DFT results

Within r²SCAN, Cd3HfRh8 intermetallic (space group No. 156) (on the lattice of Mg3HfRh8) is found to have an average nearest-neighbor distance ⟨dNN⟩ of 2.662 angstrom and an average Cd-site bond length (16 nearest neighbors) of 3.032 angstrom.

Within PET-OMAD-S (machine-learned potential), Ti2VMo2 intermetallic (space group No. 166) is found to have a frequency of the lowest Γ-point optical mode (negative values denote imaginary frequencies) of 169.8 1/cm.

Within PBEsol, Ba2NiPtSe6 (space group P-3m1) is found to have a cell volume per atom of 24.3 Å³ per atom.

Sc3BiSeS5 (space group No. 11) was studied in PBEsol, where its conduction-band effective mass equals 1.13 mₑ.

V3SiO (space group No. 63) was studied in HISS, where its cell volume per atom equals 11.0 Å³ per atom.

Within PBEsol, AuBGeS4 (space group No. 82) (on the lattice of AgBGeS4) is found to have a bulk modulus B of 60 GPa.

Within PBEsol, the iron aluminum silicide Fe4AlSi3 (space group No. 123) (-0.8% biaxial strain in the (100) plane) is found to have a reflectance R at λ = 589 nm of 53.12 %, a RI at 589 nm of 3.201, a 589 nm extinction coefficient of 3.109, a RI at 193 nm of 3.155 and a 193 nm extinction coefficient of 1.896.

Within r²SCAN, pyrochlore yttrium ruthenate (-3% biaxial strain in the (001) plane, other dimensions held) is found to have a DOS spin polarization near EF of -92.18 %, a largest single-site spin moment (m_max) of 1.586 Bohr magnetons and a direction-averaged in-plane stress σip (positive for tension) of -16.39 GPa. In experiments on unstrained Y2Ru2O7 (cubic pyrochlore, Fd-3m), the ordered moment is 1.36 μB (for Ru, neutron powder diffraction).

Pb3SnHgS5 (space group R3m) was studied in HSE06, where its calculated direct band gap equals 0.828 eV.

MnFeCd (space group Pnma) was studied in r²SCAN (remark: without LO-TO splitting), where its ω_max(Γ) equals 230 1/cm.

Ni3In2Se2 (space group R-3m) (-0.5% uniaxial strain along [1-100]) was studied in PET-OMAD-S (machine-learned potential), where its strain energy per atom equals 0.112 meV atom⁻¹ and its applied uniaxial stress (σ > 0 for tension) equals -0.441 GPa.

Within r²SCAN+D3(BJ), C28H16N2 (space group C2/c) (+1.2% shear strain between [010] and [001]) (remark: doubtful) is found to have a conduction-band effective mass of 4.25 mₑ.

Within HSE03, CeSn intermetallic (space group No. 194) (remark: doubtful: the cells may be in different spin or electronic states, so their differences needn't come from the stated change) is found to have a total energy with respect to the I41/amd structure of 357.0 meV atom⁻¹.

NiGaSi2O6 (space group No. 146) (R3 order with 46% unlike pairs) was studied in PBEsol+DMFT, where its calculated bandgap energy equals 1.78 eV.

SiP2O6F2 (space group No. 147) (-1.5% biaxial strain in the (0001) plane) was studied in r²SCAN+D3(BJ), where its cell volume per atom equals 11.0 Å³ per atom.

BaCa2Cd (space group Cmcm) was studied in r²SCAN, where its mass per unit volume equals 3.308 g/cm³, its average nearest-neighbor distance ⟨dNN⟩ equals 3.374 angstrom, its lattice parameter a equals 5.429 angstrom, its cell parameter along the b axis equals 12.57 angstrom, its unit cell dimension c equals 9.707 angstrom and its average Cd-site bond length (6 nearest neighbors) equals 3.387 angstrom.

PbMoO4 (space group I41/a) (at 16 GPa) was studied in LDA, where its calculated bandgap energy equals 1.84 eV.

Within evGW0@r²SCAN, Bi2Se2Te (space group No. 160) (+1% biaxial strain in the (0001) plane) is found to have a calculated bandgap energy of 0.70 eV. Experimentally, unstrained Bi2Se2Te (alloy, R-3m) has a band gap of 0.25 eV (ARPES at 10-80 K).

Within r²SCAN, the lithium mercury thallium sulfide LiHg2TlS4 (space group No. 121) is found to have an elastic Debye temperature θD of 174.5 K.

the rubidium lithium vanadium oxide RbLi6VO6 (space group No. 166) was studied in PBE+U, where its lattice parameter a equals 8.175 angstrom and its unit cell dimension c equals 7.187 angstrom.

Within SevenNet-0 (machine-learned potential), Cd3GeO4 (space group No. 1) is found to have a frequency of the lowest Γ-point optical mode (negative values denote imaginary frequencies) of 57.00 1/cm.

ferberite (ferrous tungstate) (+2.25% biaxial strain in the (001) plane, other dimensions held) was studied in r²SCAN, where its average nearest-neighbor distance ⟨dNN⟩ equals 1.905 angstrom, its min. O–1NN distance equals 1.820 angstrom and its longest O–neighbour distance in the first coordination sphere equals 2.148 angstrom.

Within r²SCAN, the yttrium scandium indium nitride YSc6InN8 (space group No. 12) (+2% biaxial strain in the (001) plane) is found to have a calculated bandgap energy of 0.81 eV.

Within LAK, NaIn2Cl3 (space group Immm) is found to have a ΔHf of -1.49 eV atom⁻¹.

Within rVV10, C24H28N2O4 (space group No. 15) (at 2 GPa) is found to have a conduction-band effective mass of 1.46 mₑ.

Within SevenNet-0 (machine-learned potential), the titanium sulfide Ti3S (space group No. 182) (remark: doubtful: it relaxed to a cell whose proportions differ from the given one's by over 8%) is found to have a cell volume per atom of 16.8 Å³ per atom.

Within PBEsol, Al4BN4As (space group No. 160) (at 1 GPa) is found to have an electronic density of states near the Fermi level (within about 0.2 eV) of 0.073 states/eV per atom.

Within PET-MAD-S 1.6 (machine-learned potential), the chromium iron hydride CrFeH (space group No. 51) (+1.5% biaxial strain in the (100) plane) is found to have a cell volume per atom of 7.8 Å³ per atom.

Within PBEsol, Ag3Ru4 (space group R-3m) (+1% biaxial strain in the (0001) plane) is found to have a calculated bandgap energy of 0.00 eV.

the manganese iron rhodium germanide MnFeRhGe (space group No. 216) was studied in MACE-MPA-0 (machine-learned potential), where its cell volume per atom equals 13.0 Å³ per atom.

PtTe2 (space group Pnma) was studied in HSE06+D3(BJ), where its calculated bandgap energy equals 0.00 eV. As measured, PtTe2 (layered 1T, P-3m1) has a band gap of 0.5 eV (monolayer, scanning tunneling spectroscopy).

Within vdW-DF-C09, L12 Pd3Sn (space group Pm-3m) (-3% biaxial strain in the (001) plane, other dimensions held) is found to have a strain energy per atom of 37.05 meV atom⁻¹ and a direction-averaged in-plane stress σip (positive for tension) of -13.52 GPa.